Computed values

| Formula | Space group | System | Functional | Remark | Result | experiment |
|---|---|---|---|---|---|---|
| crystal of ZnTe grown under hydrogen at 10^0 bar, anion share 0.6 and a temperature of 700 °C, with arsenic doping of 10^17.45 per cm³ | - | - | VASP (PBEsol with hybrid band edges) | - | log10 hole carrier concentration (cm-3) 17.36; E_A − E_V 0.0495 eV; log₁₀ of the charge carried by compensating defects in e per cm³ 13.39; solute supersaturation Δμ -0.306 eV | - |
| SmTh2N2F5 | P3m1 | - | r2SCAN meta-GGA | - | ρ_calc 8.59 g cm⁻³; formation energy with respect to competing phases 68 meV/atom | - |
| rhombohedral BaHgF₄ | #166 | - | r2SCAN meta-GGA | - | mean atomic volume 16.9 Å³ per atom | - |
| monoclinic TbCuS₂ | #14 | - | r2SCAN meta-GGA | 4f moments left out | magnetic moment 0.00 μB/atom | - |
| Hf in Rh at 770 °C and −1.4 GPa | - | - | PBEsol barriers and modes in the five-frequency model | positive pressure is hydrostatic tension | log10 of the solute diffusion coefficient in cm²/s -20.67 | - |
| cubic Ca₃TlN | #221 | - | r2SCAN+rVV10 | - | ρ_calc 4.79 g cm⁻³; formation energy with respect to competing phases 25 meV/atom; atomization energy per atom 3.55 eV/atom; DOS(E_F) 0.55 per eV per atom | - |
| hexagonal LaAuPb | #189 | treated as non-magnetic | r2SCAN meta-GGA | - | formation energy from the elements -0.75 eV/atom | - |
| ZrW2 | Fd-3m | - | r2SCAN meta-GGA | - | mean atomic volume 18.5 Å³ per atom | volume 18.40 Å³/atom (diffraction) |
| orthorhombic TiNbPt₈ | #38 | (001) slab | RPBE | - | ΔE_H (RPBE) -0.25 eV; RPBE-calculated adsorption energy E_ads for OH 0.66 eV; RPBE adsorption energy difference ΔE_H − ΔE_OH -0.91 eV | - |
| orthorhombic CaAcPtGe | #38 | - | r2SCAN meta-GGA | - | ρ_calc 8.25 g cm⁻³; atomization energy per atom 4.74 eV/atom; DOS(E_F) 0.478 per eV per atom | - |
| rhombohedral TbNi₁₂B₆ | #166 | - | r2SCAN meta-GGA | - | mean atomic volume 9.9 Å³ per atom | TbNi12B6 (Cmc21): volume 10.18 Å³/atom (diffraction) |
| orthorhombic K₄CdBeO₄ | #23 | - | r2SCAN meta-GGA | - | mean atomic volume 16.5 Å³ per atom | - |
| rhombohedral Li₂Ce₄N₄Se₃ | #166 | - | HSE06 hybrid DFT | - | calculated bandgap 2.03 eV | - |
| monoclinic SbOCl | #14 | - | r2SCAN meta-GGA | - | formation energy from the elements -1.26 eV/atom | SbOCl (monoclinic, P21/c): formation enthalpy -374 kJ/mol |
| monoclinic Na₃LuI₆ | #5 | - | r2SCAN+rVV10 | - | ρ_calc 4.53 g cm⁻³; formation energy with respect to competing phases 12 meV/atom; atomization energy per atom 3.16 eV/atom | - |
| tetragonal SrZnCl₄ | #88 | ion: Mn2+ | a hybrid's calculation of manganese's light (HSE06 ΔSCF on r2SCAN+U's structure, scaled to measurement) | - | Mn²⁺ emission energy 2.30 eV | - |